elemental silicon (Si), Sn–H defect pair ($\mathrm{Sn_{Si}}$–$\mathrm{H_{i}}$), defect charge of +1; r2SCAN (remark: such values missed their lab check; one k-point can split like atoms by about 0.3 eV; the frozen core may make Si's shifts 10 to 20% too large); Si 2p binding-energy shift from the defect-free crystal in the initial-state approximation (average of 4 atoms 4.2 Å from the defect center): 0.30 eV; Si 2p binding energy shift relative to defect-free bulk in the initial-state approximation (single atom 4.4 Å from the defect centre): 0.34 eV
Cd$_5$Au$_3$ (I4/mcm, No. 140); r2SCAN; lattice constant a: 10.800 Å; cell parameter along the c axis: 5.427 Å; vs measured: a = 10.728, c = 5.352 Å (diffraction)
reaction OH* → H* + O* on N-terminated ε-TaN(10-11); RPBE//rev-vdW-DF2; activation energy from the adsorbed reactant: 0.64 eV
sapphire (aluminum(III) oxide), H interstitial, total magnetic moment 1 μB for q = 0 and 0 μB for q = -1; r2SCAN (remark: one charge is never the lowest (negative U); such values missed their lab check); free-to-bound emission linewidth at 0 K (hole capture in charge state -1): 0.85 eV
the reaction cyclo[CH(O)CHCHCHCH]* → (Cp)* + O* on Rh(211); rev-vdW-DF2 (remark: this method missed its lab check); activation energy from the adsorbed reactant: 0.53 eV
scandium trialuminide (Al$_3$Sc) (Pm-3m, No. 221), Ta diffusing by the vacancy mechanism, substituting for Al, as a complex with a vacant Al site; optB86b-vdW on r2SCAN geometries (remark: not checked against measurements; sensitive to the numerical settings; activation energies built on it missed their lab check); barrier to long-range 3D migration: 1.42 eV; highest saddle-point energy for solute jumps, relative to the most stable solute–vacancy pair: 1.42 eV
OH-terminated α-quartz SiO$_2$(0001) with 9.7 geminal OH groups per nm², ordered monolayer of the aminosilane C10H17NSi (O-H* + R-SiMe2(NMe2) → O-SiMe2R* + HNMe2, R = phenyl), coverage 2.44 molecules nm⁻², 2 per surface cell; optB88-vdW on rev-vdW-DF2 geometries (remark: not checked against measurements); energy of reaction per attached molecule starting from the unfunctionalised substrate and the gas (negative if downhill): -1.02 eV
tetragonal (P42/nmc) HfO$_2$ doped with 6.25 at.% Si (cation basis), ε$_{xx}$ = ε$_{yy}$ = +2% referred to the polar phase's (111) plane, this phase's own lowest-energy orientation, one SQS realization, Hf$_{30}$Si$_2$O$_{64}$; r2SCAN+rVV10 (remark: this method missed its lab check; the polar phase is strongly distorted; the tetragonal cell is distorted, and is tetragonal only on average); ΔE relative to the polar Pca2_1 film: -28.9 meV per formula unit